When orthorhombic InGaSTe (Ima2) (external pressure of 4.5 GPa) is calculated with DFT-HSE06, the calculated lowest direct bandgap is 0.376 eV.

We ran DFT-HSE06 on orthorhombic Cs<sub>2</sub>Rh<sub>2</sub>NiS<sub>4</sub> (Cmme) and found that its calculated lowest direct bandgap is 0.660 eV.

We ran TPSS on cubic barium silicide (under biaxial strain of +1.5% in the (001) plane, other dimensions fixed) (remark: doubtful: the gap is so narrow that the bands may be crossed or inverted) and found that its calculated lowest direct bandgap is 0.058 eV. Experimentally, BaSi2 (Pnma) has a smallest direct gap of 1.39 eV (film, 500 nm, 295 K, direct absorption edge from photocurrent spectrum).

We ran DFT-HSE06 on monoclinic In<sub>4</sub>Ga<sub>2</sub>AlAs<sub>7</sub> (C2) and found that its calculated lowest direct bandgap is 0.935 eV.

When tetragonal SrY<sub>2</sub>F<sub>8</sub> (P4/mmm) is calculated with DFT (LDA), the calculated lowest direct bandgap is 6.559 eV.

When trigonal Sn<sub>3</sub>Br<sub>4</sub>I<sub>2</sub> (P-3m1) (+1% (0001) biaxial strain) is calculated with r2SCAN+rVV10, the calculated lowest direct bandgap is 2.088 eV.

We ran HSE06+D3 on C14H14Cl2N2O4Pt (C2/c) (at 4.5 GPa) and found that its calculated lowest direct bandgap is 3.448 eV.

When monoclinic Ag<sub>2</sub>YAsO<sub>4</sub> (P2/m) is calculated with DFT-HSE06, the calculated lowest direct bandgap is 1.501 eV.

When tetragonal KLaSn<sub>2</sub>O<sub>6</sub> (I-42m) (+2% (001) biaxial strain) is calculated with DFT-r2SCAN, the calculated lowest direct bandgap is 2.116 eV.

When PF3 (Ama2) (-0.75% biaxial strain in the (100) plane) is calculated with TASK, the calculated lowest direct bandgap is 7.481 eV.

We ran DFT-HSE06 on Cd3HgTe4 (Pmm2) and found that its calculated lowest direct bandgap is 1.061 eV and its harmonic average of the effective mass of holes over crystal directions is 0.174 m0. In experiments on Cd0.75Hg0.25Te (alloy, F-43m), the optical gap is 1.15 eV (film, electrodeposited as x = 0.72, annealed at 300 C with Hg loss, optical absorption).

When BaMgAg2V2O8 (P-3) (-1.6% uniaxial strain along [0001]) is calculated with SCAN, the calculated lowest direct bandgap is 3.370 eV.

When triclinic C<sub>12</sub>H<sub>7</sub>NO<sub>3</sub> (P-1) (external pressure of 3 GPa) is calculated with HISS, the calculated lowest direct bandgap is 3.013 eV.

We ran DFT-HSE06 on tetragonal Na<sub>2</sub>TlNbO<sub>4</sub> (I-42m) (+1% (110) biaxial strain) and found that its calculated lowest direct bandgap is 4.716 eV and its harmonic average of the effective mass of holes over crystal directions is 2.264 m0.

When ZnSb2O6 (C2/m) (on the lattice of ZnV2O6) is calculated with DFT-HSE06, the calculated lowest direct bandgap is 2.977 eV. In the lab, unstrained ZnSb2O6 (P42/mnm) shows a band gap of 3.35 eV (powder, UV-vis diffuse reflectance).

We ran r2SCAN50 on trigonal CdZn<sub>7</sub>O<sub>8</sub> (P3m1) (+2% (11-20) biaxial strain) and found that its calculated lowest direct bandgap is 4.806 eV.

When chalcopyrite ZnSiAs2 (I-42d) (+2.4% uniaxial strain along [001]) is calculated with DFT-PBEsol, the calculated lowest direct bandgap is 1.068 eV. In experiments on unstrained ZnSiAs2 (chalcopyrite, I-42d), the smallest direct gap is 2.12 eV (300 K, A transition, pseudodirect material).

We ran DD-PBE0 on monoclinic C<sub>6</sub>H<sub>5</sub>NO<sub>3</sub> (P2<sub>1</sub>/m) (external pressure of 1 GPa) and found that its calculated lowest direct bandgap is 5.184 eV.

When rhombohedral Cd<sub>2</sub>BiSbO<sub>6</sub> (R-3) is calculated with DFT-PBEsol, the calculated lowest direct bandgap is 2.516 eV.

We ran DD-PBE0 on InAl11O17 (P63/mmc) (+2% biaxial strain in the (10-10) plane) and found that its calculated lowest direct bandgap is 6.074 eV.

We ran HSE06+D3(BJ) on triclinic C<sub>4</sub>H<sub>9</sub>NO<sub>2</sub>Se (P-1) and found that its calculated lowest direct bandgap is 5.265 eV.

When orthorhombic C<sub>2</sub>F<sub>6</sub>Br<sub>5</sub>SeTa (Cmc2<sub>1</sub>) is calculated with r2SCAN+D3(BJ), the calculated lowest direct bandgap is 2.449 eV.

We ran vdW-DF-cx on cubic trihafnium tetranitride (I-43d) (+3% (110) biaxial strain) and found that its calculated lowest direct bandgap is 0.937 eV. As measured, unstrained Hf3N4 (cubic (c-Hf3N4), I-43d) has a band gap of 1.8 eV.

When monoclinic AgCdAlTe<sub>3</sub> (Cm) (-0.8% (001) biaxial strain) is calculated with GW (G0W0 from HSE06), the calculated lowest direct bandgap is 1.642 eV.